Simulation summary

Ga5Al2As4Sb3 [R3m], -1.5% biaxial strain in the (10-10) plane
functional: hybrid DFT (HSE06)
volume: 25.0 Å³ per atom

tetragonal Tl4H3F [I4/mmm, tetragonal]
functional: DFT (PBEsol)
volume: 18.6 Å³ per atom

tetragonal intermetallic CaZr2Ni2 [I4/mmm, tetragonal]
functional: HISS
calculated band gap: 0.00 eV

monoclinic CsLiPdO2 (cesium lithium palladium oxide) [C2/m, monoclinic]
functional: hybrid DFT (HSE06)
remark: without LO-TO splitting
highest zone-center phonon: 596 cm⁻¹

hexagonal Ti3Mo3Ge2Si [P-62m, hexagonal], -2% uniaxial strain along [0001]
functional: hybrid DFT (HSE06)
calculated band gap: 0.00 eV

tetragonal BaNbNO2 [P4mm, tetragonal]
functional: hybrid DFT (HSE06)
lattice constant a: 4.024 Å
lattice constant c: 4.500 Å
density: 6.296 g/cm³
mean distance to the nearest neighbour: 2.089 Å

cubic titanium monocarbide, -0.75% uniaxial strain along [001]
functional: hybrid DFT (HSE06)
volume: 9.9 Å³ per atom
observed: unstrained TiC (Fm-3m): volume = 10.13 Å³/atom (diffraction)

WO3 [Pbcn], at 3 GPa
functional: SevenNet-0 (machine-learned potential)
remark: without LO-TO splitting
highest zone-center phonon: 1044 cm⁻¹

orthorhombic ScMoN3 (scandium molybdenum nitride) [Ama2, orthorhombic], +1.5% biaxial strain in the (100) plane
functional: DD-RSH-CAM
calculated band gap: 1.90 eV

trigonal Al3As2Sb [P3m1, trigonal]
functional: DFT (r2SCAN)
electron effective mass: 0.33 electron masses

RbNaSc2S4 [P-6m2]
functional: DFT (r2SCAN)
calculated smallest direct gap: 2.823 eV

monoclinic KRbAuBr3Cl [Pm, monoclinic]
functional: SOGGA11
density of states within about 0.2 eV of the Fermi level: 0.652 states/eV per atom